{"compound": "RbBe₂BO₃F₂", "space_group": "R32", "method": "r²SCAN+D3(BJ)", "volume [Å3/atom]": 12.1, "experiment": "volume = 12.53 Å³/atom (293 K, diffraction)"}
{"compound": "ordered Hg₀.₂₅Cd₀.₇₅S₀.₅Se₀.₅", "space_group": "P3m1", "method": "SevenNet-0 (machine-learned potential)", "volume [Å3/atom]": 28.3}